* Be5Cu9AgSi5Te20 in I-4, tetragonal: r²SCAN+rVV10 volume per atom 25 A^3/atom
* Cs3SeS4 in P-1, triclinic: r²SCAN+rVV10 volume per atom 37 A^3/atom
* FeB3 in Pmm2, orthorhombic: DFT (r2SCAN) volume per atom 7 A^3/atom
* CoMn in P4mm, tetragonal: DFT (r2SCAN) volume per atom 12 A^3/atom
* NaTlO2 in R-3m: hybrid DFT (HSE06) volume per atom 13 A^3/atom
* palmierite-type V2Ba3O8: r²SCAN+U volume per atom 16 A^3/atom; vs experimental value: volume = 15.88 Å³/atom (diffraction)
* W2TeS3 in P3m1, trigonal: DFT (r2SCAN) volume per atom 21 A^3/atom
* fcc Ir in Fm-3m: DFT (PBEsol) volume per atom 14 A^3/atom; vs experimental value: volume = 14.15 Å³/atom (diffraction)
* MnTiSb in P4/nmm, tetragonal: DFT (r2SCAN) volume per atom 19 A^3/atom
* Si2Se3S in I212121: r²SCAN+rVV10 volume per atom 24 A^3/atom
* Be4ZnTe5 in I-4, tetragonal: DFT (r2SCAN) volume per atom 24 A^3/atom
* In2YBa3O4 in P4/nmm, tetragonal: DFT (r2SCAN) volume per atom 23 A^3/atom
* Th6Pt4Sn3 in I4/mcm: DFT (r2SCAN) volume per atom 26 A^3/atom
* CuAu-ordered InCuS2 in P-4m2, tetragonal: DFT (r2SCAN) volume per atom 21 A^3/atom; vs experimental value: InCuS2 (I-42d): volume = 21.20 Å³/atom (diffraction)
* Hf8O15 in P1: DFT (r2SCAN) volume per atom 12 A^3/atom
* Sn2HgAu2Co3 in Fmmm, orthorhombic: DFT (r2SCAN) volume per atom 18 A^3/atom
* Ir2TaMo3N3 in P63mc: DFT (r2SCAN) volume per atom 12 A^3/atom
* Si9O17Te in P21, monoclinic: DFT (r2SCAN) volume per atom 15 A^3/atom
* AuPt5 in Pmmn, orthorhombic: DFT (r2SCAN) volume per atom 16 A^3/atom
* In27AgAs27I in R3, rhombohedral: HSEsol volume per atom 28 A^3/atom
* Zr2Fe3Co in R-3m: DFT (r2SCAN) volume per atom 15 A^3/atom
* GdMg3(BF4)8 in P-1: r²SCAN+rVV10 volume per atom 11 A^3/atom
* Ni3LaGe3 in C2/m, monoclinic: DFT (r2SCAN) volume per atom 16 A^3/atom
* Nb34Ca6C39 in I4/m, tetragonal: DFT (r2SCAN) volume per atom 12 A^3/atom